Computed values

Hf3TaS3Se5 (No. 6) was studied in PBE+D3(BJ), where its volume equals 22.4 Å³/atom.
Within SCAN, FeNiTlTeS (No. 20) (remark: not the ground state) is found to have a DOS near EF (about ±0.4 eV) of 0.579 states/eV per atom, a spin polarization near the Fermi level of 5.15 % and a largest local spin magnetic moment μ_spin of 2.829 μ_B.
Within PBE+D3(BJ), an ultrathin sheet of WSSe (No. 156) (number of layers: 1) is found to have a directionally averaged hole effective mass (harmonic mean) of 0.469 m_0.
Within HSE06@PBE, GaAlO3 (No. 155) is found to have a calculated band-gap energy of 5.47 eV. As measured, GaAlO3 (alloy, R-3c) has a band gap of 6.45 eV (film, XPS energy-loss onset).
Within DFT (PBE), P substituting for O (site 1 of 3) in Cd2V2O7 (C2/m) (1 in 21) is found to have a substitution energy E_sub of 5.96 eV.
Within PET-OMAD-S (machine-learned potential), vanadium replacing Mo in TaMoSe4 (No. 187) (biaxial ε∥ = -0.75% on (0001), doping level 1/4) (remark: doubtful: it includes the strain energy of another functional's geometry) is found to have a substitution energy E_sub of -0.19 eV.
Within r2SCAN meta-GGA, Ge3Sn (No. 156) is found to have a cell parameter a of 4.162 Å, a lattice parameter c of 6.885 Å, a ρ of 5.412 g/cm3, a mean nearest-neighbor separation of 2.515 Å and a d_min (non-H atoms only) of 2.471 Å.
a φ-AgIn2(1 0 1) slab (d_slab = 10.8 Å) was studied in PET-MAD-S 1.6 (machine-learned potential), where its γ_surf equals 0.56 J m⁻².